Heusler ScAu2Al: calculated and measured properties

Electron-phonon coupling
- calculated, linear response in r²SCAN: 1.39
- calculated, linear response in PBEsol: 1.22
- calculated, r2SCAN: 1.37
- lab: 0.77 (by McMillan's formula, inverted McMillan formula from Tc and the Debye temperature)